Computed values

crystal  symmetry  system  experiment  functional  calculated bandgap energy [eV]
Ba2LaBiO6  C2/m  -  band gap = 1.6 eV (optical absorption)  evGW0@r2SCAN  3.91
PbMgSe2  P4/mmm  -  -  DFT-HSE06  0.00
PtTaNbTe₆  Cm  -  -  PBEsol+DMFT  0.00
C₁₀H₆Br₂AuI₄N₂  P-1  -  -  HSE06+D3(BJ)  0.00
C₃H₄I₂O₂  P2₁/c  0.5 GPa  -  r2SCAN+D3(BJ)-ATM  2.95
Ag₃BiO₄  I-42m  using the Ag₃NbO₄ cell parameters  -  M06-2X  2.65
GaAlBAs₃  Cm  -  -  HSE03  1.19
Pt2Ni3IrAl6  Amm2  -  -  MS-B86bl  0.00
CoNi₅  P4/mmm  +1% biaxial strain parallel to (001)  -  DFT-HSE06  0.00
AlB2-type YSi₂  -  -  YSi2 (phase not stated): band gap = 0 eV (metallic, no gap)  mBEEF  0.00
TiMnO4  P21/c  -  -  optB88-vdW  0.54
Ba2IrCuGa4  Amm2  -  -  DFT-PBEsol  0.00
SrIrNi  Imma  uniaxial strain ∥ [100]: +1.6%, transverse dimensions constant  -  r2SCAN-L  0.00
Mg₂Hg₄SSe₅  P3m1  -3% biaxial strain parallel to (0001)  -  DFT-HSE06  0.39
C₆H₂Br₂N₂O  P2₁2₁2₁  -  -  DFT (LDA)  1.81
PtSbSe  P2₁3  -  -  DFT-r2SCAN  0.00
ordered SrAuP₀.₅As₀.₅  P-6m2  -  -  WC  0.00
Mn₂Ir  C2/m  6 GPa  -  DFT-PBEsol  0.00
SnSSe  P6₃mc  +3% equibiaxial strain in (0001), other strain components zero  SnSSe (alloy, P-3m1): band gap = 1.59 eV (nanostructure, diffuse reflectance)  DFT (LDA)  0.57
BaO₆  C2/c  -  -  BEEF-vdW  0.00
CuAlSiTe4  I-4  -3% biaxial strain in the (001) plane, other dimensions held  -  DFT-HSE06  1.58
YLuFe₂CGe₂  Cm  -  -  DFT-r2SCAN  0.00
orthorhombic-II HfO₂  -  -  HfO2 (phase not stated): band gap = 5.9 eV  PBE0-1/3  6.44
ordered Cs₂Mg₀.₅Cd₀.₅Sn  C2/m  C2/m-ordered, unlike-pair fraction 100%  -  DFT-HSE06  0.72
TaWV₂C₄  C2/m  -  -  r2SCAN+D3(BJ)  0.00
Ta₂W₃Ga  Cmmm  using the Ta₂W₃Sn cell parameters  -  BEEF-vdW  0.00
alpha-quartz SiO₂  P3₂21  sheared by +1.2% between the [11-20] and [0001] axes  unstrained SiO2 (quartz, P3121): band gap = 9.0 eV (approximate)  DFT-HSE06  7.68
ordered Sr₀.₅Ba₀.₅ZrO₃  P4/mmm  -  -  HSE06@PBE  5.11
V₂Pt₃Zn  P4/mmm  +1.6% biaxial strain parallel to (110)  -  DFT-HSE06  0.00
MgPb₃Sn₂Se₆  P3m1  uniaxial strain ∥ [11-20]: +2%, transverse dimensions constant  -  DFT (LDA)  0.00
V₃Mo₃Ge₂  Pmm2  -  -  DFT-PBEsol  0.00
CaSbO₃  C2/m  using the SrSbO₃ cell parameters  -  DFT (LDA)  1.06